Computed values

When C5H4O4 (Cmcm) is measured, the volume is 10.39 Å³/atom (150 K, diffraction). r2SCAN+rVV10 predicts that C5H4O4 (space group Cmcm) has an average volume per atom of 10 Å3/atom.
DFT-r2SCAN gives the Fe 2p core level of Fe2AlB2 (space group Cmmm) (reference: LaFePO, in space group 129) a core-electron binding energy (CEBE) measured from the Fermi level of 707.46 eV, a core-level shift of 0.66 eV, an initial-state contribution to the binding energy shift of 0.43 eV and a final-state contribution to the CLS of 0.23 eV.
DFT-HSE06 predicts that the Se 3d5/2 core level of Cu3VSe4 (space group P-43m) has a binding energy EB (E_VBM = 0) of 53.09 eV.
r2SCAN+rVV10 and r2SCAN predicts that STe4Zn5 (space group Imm2) has a highest longitudinal piezoelectric constant e of 0.08 C/m², a maximum longitudinal piezoelectric coefficient d33* of 0.9 pC/N, a maximum shear piezoelectric coefficient d of 1.4 pC/N, a hydrostatic piezoelectric strain coefficient (magnitude) of 0.5 pC/N, a largest longitudinal piezoelectric voltage constant of 10.3 mV m/N and a highest thickness coupling coefficient k_t² of 0.1 %.